DFT results

Compound	Space group	Functional	Remark	ΔE$_{f}$ [eV atom⁻¹]	observed
YbSi	Cmcm	r2SCAN	-	-0.69	formation enthalpy -102.2 kJ/mol, or -0.5296 eV/atom (298 K, Knudsen effusion mass spectrometry and weight loss)
CsHSeO4	P21/c	PBE	doubtful: it includes the strain energy of another functional's geometry	-1.12	-
LiBiHfTiO$_{6}$	R3	PBE	doubtful: it includes the strain energy of another functional's geometry	-2.56	-
TaNb$_{5}$N$_{6}$	P-62m	PBE	doubtful: it includes the strain energy of another functional's geometry	-1.13	-
alpha-nickel(II) sulfide	P6$_{3}$/mmc	MACE-MPA-0 (machine-learned potential)	-	-0.27	formation enthalpy -92.8 kJ/mol (NiAs type, 298 K)
ordered Sc$_{0.6}$In$_{0.4}$N	C2/m	PBEsol	-	-1.17	-
MgSiO3	C2/m	PBE	-	-2.59	MgSiO3 (phase not stated): formation enthalpy -1548 kJ/mol (298 K)
ordered MoS$_{1.75}$Se$_{0.25}$	P3m1	PET-OMat-S+D3(BJ) (machine-learned potential)	-	-0.97	-